Crystal, Space group, experiment, Method, Remark, E_form [eV atom⁻¹]
InGaAsP, Pmm2, -, PBE, doubtful: it includes the strain energy of another functional's geometry, -0.28
Ba2SnGeF12, C2/m, -, optB86b-vdW, doubtful: it includes the strain energy of another functional's geometry, -3.21
SrZrNi4Si4, P4mm, -, PBE, -, -0.66
SnGe2Se3, P-3m1, -, PET-MAD-S 1.6 (machine-learned potential), -, -0.22
CeZr3, Pm-3m, -, MACE-MPA-0 (machine-learned potential), -, 0.11
RuCuZn4, P6/mmm, -, SevenNet-0 (machine-learned potential), -, -0.09
ordered Ta1.5Nb1.5Br8, Cm, -, SevenNet-l3i5+D3(BJ) (machine-learned potential), -, -1.09
Ca2BiTaO6, I4/m, -, PBE, -, -2.43
BaMnO2S, P4/mmm, -, RPBE, -, -1.54
Cd2Bi2O7, Fd-3m, -, LDA, doubtful: it includes the strain energy of another functional's geometry, -1.17
BePbCTe, I212121, -, PET-MAD-S 1.6 (machine-learned potential), -, 0.56
AlB3N3P, Pmm2, -, revPBE+D3(BJ), -, -0.18
Sr2TiPbO6, I4/m, -, PBE, doubtful: it includes the strain energy of another functional's geometry, -2.37
VSn2NbSe8, P2/m, -, LDA, doubtful: it includes the strain energy of another functional's geometry, -0.51
VTiCN, P4/mmm, -, PBE, -, -0.99
CoNiSi, P3m1, -, PBE, -, -0.44
HgBe5Te6, Cm, -, WC, doubtful: it includes the strain energy of another functional's geometry, -0.31
MnFe2Ir4Ni5, Pmmm, -, PET-OMat-S (machine-learned potential), -, -0.09
AlVTe4, P-6m2, -, vdW-DF-cx, doubtful: it includes the strain energy of another functional's geometry, -0.18
SnPb2CGe2, P3m1, -, rev-vdW-DF2, -, 0.73
In3BP2As2, R3m, -, PBE, -, 0.02
Hf2GeSiO8, R3m, -, PBE, -, -2.79
InTe, P-6m2, "InTe (I4/mcm): formation enthalpy -71.2 kJ/mol (298.15 K, direct synthesis in a calorimetric bomb)", r2SCAN+D3(BJ), doubtful: it includes the strain energy of another functional's geometry, -0.45
InAlCdO4, R3m, -, PBEsol, doubtful: it includes the strain energy of another functional's geometry, -1.95